Computed values

* Ti3InN in Pm-3m: SOGGA theoretical band gap 0.00 eV
* VSn<sub>2</sub>Se<sub>6</sub> in C2/m, no. 12, +2% uniaxial deformation along [010]: MS-PBEl theoretical band gap 0.00 eV
* Co<sub>3</sub>Al<sub>4</sub> in I4/mmm, no. 139, under biaxial strain of +0.75% in the (001) plane: HSE06 theoretical band gap 0.00 eV
* AgAl3 in P63/mmc, on the lattice of RuAl3: PBEsol theoretical band gap 0.00 eV
* N in P-1, at 1 GPa: r2SCAN+D3(BJ) theoretical band gap 6.94 eV [measured: N2 (Pa-3): optical gap 8.5 eV (film, 6 K, VUV absorption)]
* Rh3GaGe2 in P6/mmm: HSE03 theoretical band gap 0.00 eV
* CdMg<sub>2</sub>ZnS<sub>4</sub> in P3m1, no. 156: HSE03 theoretical band gap 2.80 eV
* TaPtS<sub>2</sub>Se<sub>2</sub> in P2/m, no. 10, under an applied pressure of 8 GPa: HSE06+D3(BJ) theoretical band gap 0.00 eV